First-principles data

Pb<sub>2</sub>NbO<sub>2</sub>(SeO<sub>3</sub>)<sub>2</sub>Cl (P2<sub>1</sub>) by r2SCANh → atomic volume 16.7 Å³ per atom; vs experimental value: volume = 16.40 Å³/atom (293 K, diffraction)
Cs<sub>2</sub>HfF<sub>6</sub> (P-3m1) by HSEsol → atomic volume 19.2 Å³ per atom; vs experimental value: volume = 19.65 Å³/atom (diffraction)